C8H10CoN4O6S2 (P-1): calculated and measured properties

Volume: calculated: r²SCAN+rVV10 9.69 Å³/atom | expt.: 10.07 Å³/atom (300 K, diffraction)